Calculated properties

Q: What does DFT-r2SCAN give for trigonal Cs-Na-Ca-Bi compound CsNaCa2Bi2 (P-3m1)?
A: The V/N is 40.2 Å^3/atom.

Task: estimate the DFT-r2SCAN result for tetragonal thallium copper selenide TlCu2Se2 (I4/mmm).
Answer: V/N 21.3 Å^3/atom

Q: What does r²SCAN+rVV10 give for rhombohedral thallium thulium bismuth telluride Tl5Tm2Bi3Te10 (R-3m)?
A: The V/N is 34.2 Å^3/atom.

Task: estimate the DFT-r2SCAN result for tetragonal Ba2CoSi2O7.
Answer: V/N 15.3 Å^3/atom
When it is measured, the volume is 14.85 Å³/atom (293 K, diffraction).

Q: What does r²SCAN+rVV10 give for Fe2Co3RuSi2 (P-4m2)?
A: The V/N is 11.4 Å^3/atom.

Task: estimate the DFT-r2SCAN result for hexagonal cesium manganese chromium bromide CsMnCrBr6 (P6_3/mmc).
Answer: V/N 31.5 Å^3/atom

Q: What does rev-vdW-DF2 give for Lu2SbSe2I5 (Pm)?
A: The V/N is 38.6 Å^3/atom.

Task: estimate the r²SCAN+U result for monoclinic CoSbOF5 (P2/c).
Answer: V/N 12.9 Å^3/atom

Task: estimate the r²SCAN+rVV10 result for trigonal Bi2TeSe2 (P3m1).
Answer: V/N 31.8 Å^3/atom
When Bi2TeSe2 (R-3m) is measured, the volume is 29.43 Å³/atom (diffraction).

Task: estimate the DFT-r2SCAN result for tetragonal MoN2H2 (I-42d).
Answer: V/N 10.5 Å^3/atom

Task: estimate the rev-vdW-DF2 result for rhombohedral potassium auride (R-3m).
Answer: V/N 28.7 Å^3/atom

Q: What does DFT-PBE give for orthorhombic lithium copper hafnium sulfide Li2Cu2HfS4 (Pma2)?
A: The V/N is 20.6 Å^3/atom.

Task: estimate the r²SCAN+rVV10 result for BiSiS3 (Pc).
Answer: V/N 23.2 Å^3/atom

Task: estimate the DFT-r2SCAN result for monoclinic OsN4F3 (Cc).
Answer: V/N 15.6 Å^3/atom

Task: estimate the r²SCAN+rVV10 result for orthorhombic thallium zinc bromide Tl3ZnBr5 (Pnma).
Answer: V/N 32.1 Å^3/atom

Q: What does DFT-r2SCAN give for tetragonal K2MgSi2O6 (I-42m)?
A: The V/N is 14.5 Å^3/atom.

Task: estimate the DFT-r2SCAN result for tetragonal potassium strontium rhodium arsenide KSrRh4As4 (P4/mmm).
Answer: V/N 20.7 Å^3/atom

Q: What does DFT-HSE06 give for rhombohedral thallium lutetium chloride TlLu2Cl7 (R3)?
A: The V/N is 29.4 Å^3/atom.

Q: What does DFT-r2SCAN give for LiAuO2 (I4122)?
A: The V/N is 11.7 Å^3/atom.

Q: What does r²SCAN+U give for triclinic V3As4O15 (P1)?
A: The V/N is 13.8 Å^3/atom.

Q: What does DFT-PBE give for Rb2KInF6 (Fm-3m)?
A: The V/N is 20.1 Å^3/atom.
As measured, it has a volume of 18.78 Å³/atom (298 K, diffraction).

Q: What does DFT-r2SCAN give for Zr5O8Se2 (I-4m2)?
A: The V/N is 12.6 Å^3/atom.

Q: What does DFT-r2SCAN give for cubic rubidium scandium gallium fluoride Rb2ScGaF6 (Fm-3m)?
A: The V/N is 18.0 Å^3/atom.

Task: estimate the DFT-PBE result for triclinic lead(IV) fluoride (P-1).
Answer: V/N 24.5 Å^3/atom
As measured, PbF4 (I4/mmm) has a volume of 14.48 Å³/atom (diffraction).